Ta4GeC3 (space group P-43m) by PET-MAD-S 1.6 (machine-learned potential) → volume 16.3 Å³ per atom
Nb2TaSrC6 (space group Cm) by PET-MAD-S 1.6 (machine-learned potential) → volume 12.5 Å³ per atom
Zn3Hg2SeTe4 (space group Imm2) by Stillinger-Weber (force field) → volume 29.2 Å³ per atom
Fe3MnGe8 (space group C222), +1% uniaxial deformation along [010] by DFT (LDA) → volume 13.5 Å³ per atom
GeSi5 (space group I-4m2) by DFT (LDA) → volume 19.9 Å³ per atom
GaScYN3 (space group Cm), (001)-plane biaxial strain: +4.5% by PET-MAD-S 1.6+D3(BJ) (machine-learned potential) → volume 12.6 Å³ per atom
14H-silicon carbide by DFT (LDA) → volume 10.1 Å³ per atom; vs experiment: volume = 10.35 Å³/atom (diffraction)
FeTaP2 (space group Pnma) by DFT-PBE → volume 13.7 Å³ per atom
Cs2PbSnI6 (space group Pmc21), +0.75% biaxial strain in the (001) plane by DFT (LDA) → volume 41.0 Å³ per atom
Ni2FePt (space group Pmmm) by MACE-MPA-0 (machine-learned potential) (remark: not the ground state) → volume 12.6 Å³ per atom
Pb2SeTe (space group R-3m) by BLYP → volume 35.5 Å³ per atom
NaCl-type barium telluride by DFT-PBEsol → volume 42.3 Å³ per atom; vs experiment: volume = 42.62 Å³/atom (diffraction)
InSbSeTe2 (space group R3m) by PBE+D3(BJ) → volume 29.0 Å³ per atom
K2PtCl6-type MoRb2Cl6 by DFT-r2SCAN → volume 28.0 Å³ per atom
PtCo2Nb (space group P4/mmm) by SevenNet-0 (machine-learned potential) → volume 13.6 Å³ per atom
TaCo (space group Pm-3m) by DFT (LDA) → volume 13.4 Å³ per atom